compound & symmetry & case & method & result & experiment \\
\hline
β-Co & - & magnetic moments reversed on every other (111) plane & LDA & net magnetic moment 0.0 μB/atom & Co (fcc, Fm-3m): saturation moment per atom 1.7 μB (bulk phase value) \\
Cu & Cmcm, no. 63 & - & PBEsol & volume 12 Å³/atom & Cu (Fm-3m): volume 11.81 Å³/atom (diffraction) \\